Simulation summary

Hf2ZrS3Se3 (Cm), sheet, 1 layer
functional: vdW-DF-C09
remark: doubtful
electron affinity: 5.1 eV

tetragonal PbGeSi₁₄ (P4̄2m)
functional: PBE
calculated electronic gap between occupied and empty levels: 0.031 eV

(110)-oriented α-elemental iron surface, 7.9 Å slab
functional: MEAM (force field)
specific surface energy: 2.3 J/m2
experimental value: Fe (Im-3m): mean surface energy = 2 J/m² (rounded value)

monoclinic ZnHgCd₃Te₅ (Cm)
functional: PBE+D3(BJ)
remark: doubtful: it includes the strain energy of another functional's geometry
E_f: -0.3 eV per atom

(0001)-oriented beta-trisilicon tetranitride surface (P6₃/m), 7.3 Å slab
functional: WC
remark: doubtful: it includes the strain energy of another functional's geometry
specific surface energy: 2.9 J/m2
experimental value: Si3N4 (phase not stated): mean surface energy = 1.8 J/m² (clean powder)

(101)-oriented CuAl2-type NiTa₂ surface (I4/mcm), 5.6 Å slab
functional: PBE
remark: doubtful: it includes the strain energy of another functional's geometry
specific surface energy: 3.0 J/m2

ZnS, (110) film, about 10 Å thick, with Te for the outermost S
functional: BLYP+U
calculated minimum vertical band gap: 1.524 eV

trigonal Ni₃Co₃Pd₂Fe (P31m)
functional: PBE
total magnetic moment per atom: 1.2 Bohr magnetons per atom

monoclinic NbAlTe₄ (P2/m), 2D form, layer count 1
functional: LDA
remark: doubtful
average DOS within approximately ±0.2 eV of the Fermi level: 0.370 states/eV per atom

rhombohedral HfMg₂SiO₆ (R3), neutral Mg on the Si site (MgSi), 40-atom cell, chemical potentials of the pure elements
functional: PBE+rVV10L
remark: doubtful: it includes the strain energy of another functional's geometry
E_f: 5.3 eV

(110)-oriented 3C-carborundum surface, 9.2 Å thick hydrogen-passivated film
functional: rVV10
calculated minimum vertical band gap: 2.199 eV
experimental value: bulk SiC (3C, F-43m): smallest direct gap = 6.0 eV (298 K)

Au3TaS2Te2 (Cmm2), Bi substituting for S, under -0.8% of biaxial strain in the (010) plane (on the ordered crystal's own axes), 25% Bi
functional: vdW-DF-cx
calculated largest Eg near the Fermi energy: 0.461 eV
calculated electronic gap between occupied and empty levels: 0.000 eV

rhombohedral Bi₂Te₂Se (R3̄m), 2D form, 2L
functional: PBE+D3(BJ)
electron affinity: 4.6 eV

(010)-oriented orthorhombic bismuth selenide iodide surface (Pnma), 8.4 Å slab
functional: PBE
mean NN distance: 2.802 Å
film thickness t from the outermost nuclear positions: 7.125 Å
minimum distance between any two atoms: 2.665 Å

monoclinic InAl₃PAs₃ (Pm), neutral In on the Al site (InAl) (next to 4 As), 32-atom cell, chemical potentials of the pure elements
functional: PBEsol
E_f: 0.7 eV

(010)-oriented cotunnite-type calcium dihydride surface, 3.5 Å slab
functional: r²SCAN
specific surface energy: 0.6 J/m2

(110)-oriented cubic cadmium(II) sulfide surface (F4̄3m), 8.3 Å slab
functional: WC
electron affinity: 4.1 eV
experimental value: CdS (P63mc): electron affinity = 4.8 eV (single crystal, photoemission)

monoclinic W₄VGe₃Si₇ (Cm), neutral Si vacancy (Vac_Si) (site 3 of 7), 30-atom supercell
functional: r²SCAN
average DOS within approximately ±0.4 eV of the Fermi level: 0.368 states/eV per atom

monoclinic Al₃Ti₄Si₅ (Cm)
functional: PBEsol
mean separation ⟨d⟩ between silicon and its 8 closest neighbors: 2.630 Å
mean separation ⟨d⟩ between aluminum and its 8 closest neighbors: 2.650 Å

triclinic SnSi₂Ge₃ (P1), Ga-for-Sn substitution (GaSn) (site 2 of 2), on 1 of 4 sublattice sites
functional: MACE-MPA-0 (machine-learned potential)
ΔE_sub: -0.3 eV

orthorhombic NbTi₂ZrB₈ (Cmmm)
functional: PBEsol
volume: 9 Å3/atom

VNiP (F-43m), (110) surface, 9.5 Å film
functional: PBEsol
mean NN distance: 2.275 Å
film thickness t from the outermost nuclear positions: 7.660 Å
minimum distance between any two atoms: 2.212 Å

Ti4CdAlC2 (P-6m2), (11-20) surface, 4.6 Å film
functional: PBEsol
work function φ: 3.7 eV

Ru3CoNi2Al6 (P-3m1), neutral Ru vacancy (site 2 of 2), 36-atom cell, from the pure elements
functional: PBEsol
E_f: 1.3 eV